Computed values

NbS2 in P63mc | r2SCAN+D3(BJ) | V/N 19.5 Å3/atom
CoPdB2 in Pmc21, 1/1 superlattice | AM05 (remark: doubtful: it includes the strain energy of another functional's geometry) | E_f -0.20 eV per atom
Mg2C3 in C2/m | HSE06 | V/N 10.8 Å3/atom
BSe, sheet, two layers, parallel, Se over B | mBEEF | valence band maximum below the vacuum level 5.88 eV
Mn2SSe2, sheet, two layers, parallel, Se over S | r2SCAN+rVV10 | calculated energy gap 0.00 eV
orthorhombic PtSi in Pnma | vdW-DF3-opt1 | electronic density of states near the Fermi level (within about 0.4 eV) 0.246 states/eV per atom
Sr2MnZnO2Se2 in P3m1 | N12-SX | largest local spin magnetic moment μ_spin 4.307 Bohr magnetons | median optical transition energy 7.371 eV
BaSrCaMg in P4mm, 1/1 superlattice | PBEsol | E_f -0.02 eV per atom
SnAsSe3, free-standing 2D crystal, bilayer, parallel stacking, Se over Se | HSE06+D3(BJ) | electronic density of states near the Fermi level (within about 0.2 eV) 0.374 states/eV per atom
GdTi2Ir2 in I4/mmm | PBEsol+DMFT | largest screened d-shell local moment in the paramagnetic phase 0.134 Bohr magnetons | maximum equal-time d-shell moment 1.581 Bohr magnetons | mass enhancement m*/m 1.086
Sc2AsBi in R-3m | r2SCAN+rVV10 (remark: doubtful: it includes the strain energy of another functional's geometry) | E_f -1.21 eV per atom
BaNiS3 in P63/mmc | r2SCAN+rVV10 (remark: doubtful: the average over energy may be far from the value at the Fermi level itself, and can even change the other way) | electronic density of states near the Fermi level (within about 0.4 eV) 0.362 states/eV per atom
Ni3GaTe2, free-standing 2D crystal, double layer, interlayer rotation 180°, Te at the Ni top site | r2SCAN+rVV10 | vacuum work function 4.41 eV
LaAuInGa2 in Imm2 | r²SCAN | lattice parameter a 4.389 angstrom | lattice parameter b 4.501 angstrom | c-axis lattice parameter 11.21 angstrom | crystallographic density Dx 8.849 g/cm3 | mean distance to the closest neighbouring atom 2.723 angstrom | average distance from In to its 4 nearest neighbors 2.717 angstrom
NiPtCu6 in I4mm, 1/1 superlattice | PET-OMat-S (machine-learned potential) | G_VRH 56.04 GPa | E_VRH 150.9 GPa | highest Gamma-point phonon wavenumber of the calculated cell 250.1 cm⁻¹ | isotropic Poisson ratio (VRH) 0.347 | polycrystalline longitudinal sound velocity 4.697 km s⁻¹ | isotropic aggregate VS 2.276 km s⁻¹
6R-TaS2 | SG4 (remark: doubtful: it includes the strain energy of another functional's geometry) | E_f -1.07 eV per atom; vs experimental value: TaS2 (P63/mmc): formation enthalpy -354 kJ/mol (powder, Kubaschewski's thermochemical tables)